Simulation summary

At the SevenNet-0 (machine-learned potential) level, SnAlO3 (P-31m) (remark: without LO-TO splitting) shows a highest optical phonon frequency at Γ of 699 cm^-1.
At the PBEsol level, CuFeSbAsS6 (R3) shows a V/N of 18 Å^3/atom.
At the PBEsol+D3(BJ) level, AlGa2N2P (P3m1) (at 15 gigapascals) shows a mean density of states in a window of roughly ±0.2 eV centred on E_F of 0.101 states/eV per atom.
According to PET-OMat-S (machine-learned potential), Pt2WTiSi4 (P2/m) has a G_VRH of 69.54 GPa, a Young's modulus (Voigt–Reuss–Hill average) of 182.9 GPa, a ν_VRH of 0.315, a polycrystalline P-wave velocity of 5.034 km s⁻¹, an isotropic aggregate V_S of 2.617 km s⁻¹ and a Debye temperature from elastic constants of 353.5 K.
At the rVV10 level, Au2ClF3 (C2) (under +5.4% shear between [001] and [010]) shows a calculated VBM–CBM gap of 0.0 eV.
As measured, unstrained Zr2Si (I4/mcm) has a volume of 19.39 Å³/atom (diffraction). According to PBEsol, dizirconium silicide (I4/mcm) (ε_[001] = +1.5%, uniaxial) has a V/N of 19 Å^3/atom.
According to MS-B86bl, ordered YAs0.5Sb0.5 (P4/mmm) has a mean density of states in a window of roughly ±0.2 eV centred on E_F of 0.100 states/eV per atom.
According to PBEsol, rutile vanadium(IV) oxide (under +1.2% shear between [110] and [001]) has a total magnetic moment per atom of 0.3 Bohr magnetons per atom.
At the r²SCAN level, Mo4Bi3AlN12 (C2) shows a V/N of 15 Å^3/atom.
At the r²SCAN level, Ru3Mo2W3 (Pm) (at 5 gigapascals) shows an a of 5.450 Å, a b of 4.396 Å, a unit-cell parameter c of 5.457 Å, a calculated density of 14.60 g/cm³, an average nearest-neighbor distance ⟨d_NN⟩ of 2.634 Å and a shortest center-to-vertex distance in the W coordination polyhedron of 2.593 Å.
As measured, ZnSnO3 (R-3) has a band gap of 3.7 eV (powder, optical absorption). At the B3LYP level, ilmenite-type ZnSnO3 (R-3) shows a calculated minimum direct band gap of 3.674 eV and an optical transition energy (median) of 10.90 eV.
At the r²SCAN level, indium monobismuthide (P-6m2) (ε_[0001] = +1%, uniaxial) (remark: doubtful) shows a maximum distance from In to its first-shell neighbors of 3.584 Å.